Simulation summary

- CdTe (#62): PBEsol average volume per atom 32.1 A^3/atom; vs experiment: CdTe (F-43m): volume 34.01 Å³/atom (diffraction)
- B₄As₃P (#186): r2SCAN electron effective mass 0.31 m0
- WV2O6 (P42/mnm), (100) surface, 7.0 Å film: HSE12s (remark: doubtful: the run may have ended in a false, metastable or unconverged electronic or spin state) VBM depth below vacuum 7.37 eV
- InPd₂Y₂ (#127), (100) surface plane, 11.5 Å thick layer: r2SCAN DOS near EF (about ±0.2 eV) 0.562 states/eV per atom
- ZrV6Fe2 (C2/m): HSE06 (remark: doubtful: it includes the strain energy of another functional's geometry) enthalpy of formation 0.19 eV atom⁻¹
- Ti₅Ge₃N (#193), neutral interstitial oxygen atom, 36-atom supercell, referenced to the pure elements: r2SCAN formation energy -1.58 eV
- Co₂Ir₂Ru (#164), (101̄0) surface plane, 9.2 Å thick layer: PBEsol magnetic moment 0.69 μB/atom
- MoVS4, Cl substituting for S (next to 2 Mo and 1 V) in a sheet, 1 in 24: r2SCAN DOS near EF (about ±0.4 eV) 0.427 states/eV per atom
- In₂CuS₂Se₂ (#5), neutral sulfur vacancy, 35 atoms per supercell: HSE03 DOS near EF (about ±0.4 eV) 0.487 states/eV per atom
- Ag₂CaSr (#51), neutral native strontium interstitial, 32 atoms per supercell: r2SCAN largest atomic shift in the host crystal 2.524 Å
- AlGa₇N₆P₂ (#156): r2SCAN DOS near EF (about ±0.4 eV) 0.043 states/eV per atom
- Mo₃W₄ (#12): BEEF-vdW DOS near EF (about ±0.2 eV) 0.523 states/eV per atom
- Ga₅Zr₃ (#63), lithium substituting for gallium (site 1 of 3), 1 out of 20: HSE06 DOS near EF (about ±0.4 eV) 0.322 states/eV per atom
- Ti5ZnSb2 (I4/mcm), (101) surface, 9.2 Å film: HSE06 DOS near EF (about ±0.2 eV) 0.613 states/eV per atom
- Si3GeSn2 (P3m1): vdW-DF3-opt1 DOS near EF (about ±0.4 eV) 0.186 states/eV per atom
- ZnCdO₂ (#33), (100) surface plane, 8.8 Å thick layer: optPBE-vdW E_vac − E_CBM 5.09 eV